DFT results

Within DFT (LDA), rutile NbO2 (P42/mnm) is found to have a volume of 11.5 Å³ per atom. As measured, NbO2 (I41/a) has a volume of 11.68 Å³/atom (diffraction).
Within DFT (r2SCAN), N3 Ti2 Zr1 (I4/mmm) is found to have a volume of 10.5 Å³ per atom.
Within DFT-PBEsol, HfNb3N4 (R-3m) is found to have a volume of 10.7 Å³ per atom.
Al1 As1 In2 P2 (P3m1) (0.5 GPa) was studied in DFT-PBE, where its volume equals 25.2 Å³ per atom.
NbMoS3 (P21/m) was studied in DFT-PBE, where its volume equals 17.3 Å³ per atom.
Within DFT (r2SCAN), PdFe (Pm-3m) (remark: not the ground state) is found to have a volume of 14.0 Å³ per atom.
Within GFN1-xTB (tight binding), WMo3S8 (P-6m2) (-1% biaxial strain in the (0001) plane) (remark: doubtful: it relaxed to a cell whose proportions differ from the given one's by over 8%) is found to have a volume of 17.3 Å³ per atom.
Within rigid-ion Morse (force field), rutile tin(IV) oxide (initial structure: Imma) is found to have a volume of 12.0 Å³ per atom. As measured, it has a volume of 11.92 Å³/atom (diffraction).
CrB-type CuZr (+1.5% equibiaxial strain in (100)) was studied in DFT (r2SCAN), where its volume equals 17.6 Å³ per atom.
Within DFT (r2SCAN), Hf1 Se6 Zr2 (I4/mmm) (6 GPa) is found to have a volume of 22.3 Å³ per atom.
Within rev-vdW-DF2, Mo4 Se1 Te7 (P3m1) (+1% equibiaxial strain in (0001)) is found to have a volume of 25.1 Å³ per atom.
Within DFT-PBEsol, Bi2 P2 Zn4 Zr1 (P4/mmm) is found to have a volume of 22.0 Å³ per atom.
Ag2 Cu1 In1 (P3m1) (6 GPa) was studied in PET-OMAD-S (machine-learned potential), where its volume equals 16.2 Å³ per atom.
Within DFT-PBE, Al3 Ga1 (C2/m) (+1.5% equibiaxial strain in (001)) is found to have a volume of 17.3 Å³ per atom.
Ag3 Ni3 Sn2 (P4mm) (4 GPa) was studied in DFT-PBEsol, where its volume equals 14.8 Å³ per atom.
Within AM05, Al1 B6 N4 P3 (Cm) is found to have a volume of 8.6 Å³ per atom.
antimony(III) sulfide (Sb2S3) (R-3m) was studied in PET-OMAD-S+D3(BJ) (machine-learned potential), where its volume equals 22.3 Å³ per atom. In the lab, Sb2S3 (Pnma) shows a volume of 24.16 Å³/atom (diffraction).
Within DFT-PBE, Al1 In1 N2 (Pna21) (+1% axial strain in the [010] direction) is found to have a volume of 13.1 Å³ per atom.
Within PET-OMAD-S (machine-learned potential), Pb6PAs3 (R-3m) is found to have a volume of 32.4 Å³ per atom.
Within DFT (LDA), Hf2 O8 Si1 Sn1 (I-4m2) (+1% equibiaxial strain in (001)) is found to have a volume of 11.7 Å³ per atom.
Within DFT (LDA), Sb2GaP2As (Cm) is found to have a volume of 26.2 Å³ per atom.
rocksalt sodium iodide (-1.5% axial strain in the [111] direction) was studied in DFT (r2SCAN), where its volume equals 33.6 Å³ per atom. Measurements on unstrained NaI (Fm-3m) find a volume of 33.90 Å³/atom (diffraction).
Ba2 O6 Sn1 Zr1 (P4/mmm) (12 GPa) was studied in CHGNet 0.3.0 (machine-learned potential), where its volume equals 14.0 Å³ per atom.
Be4 Br3 I5 (P1) (-1% equibiaxial strain in (001)) was studied in r2SCAN+D3(BJ), where its volume equals 31.6 Å³ per atom.
Be4Zn4S7Se (P3m1) was studied in DFT-PBE, where its volume equals 17.7 Å³ per atom.
samarium(II) sulfide (SmS) (Fm-3m) (-2% axial strain in the [110] direction) was studied in PET-OMat-S (machine-learned potential), where its volume equals 22.7 Å³ per atom. When unstrained SmS (Fm-3m) is measured, the volume is 23.15 Å³/atom (diffraction).
Ge3N4 (P31c) (+3% biaxial strain in the (0001) plane) was studied in DFT (LDA), where its volume equals 12.8 Å³ per atom.
Within DFT-PBE, zincblende indium monobismuthide (-2.4% equibiaxial strain in (110)) is found to have a volume of 39.2 Å³ per atom. When unstrained InBi (P4/nmm) is measured, the volume is 29.88 Å³/atom (diffraction).
YLuSi2O7 (C2) was studied in DFT (r2SCAN), where its volume equals 12.8 Å³ per atom.
Within DFT (LDA), Hf1 Mn2 (P63/mmc) (+2% equibiaxial strain in (11-20)) is found to have a volume of 13.3 Å³ per atom. When unstrained Hf1 Mn2 (P63/mmc) is measured, the volume is 14.79 Å³/atom (diffraction).
Ga1 Li2 Mn3 O8 (R-3m) (4 GPa) was studied in DFT (r2SCAN), where its volume equals 9.4 Å³ per atom.
Within DFT-PBEsol, Bi4 Cd1 Ga4 Pt1 (C222) (4.5 GPa) is found to have a volume of 23.1 Å³ per atom.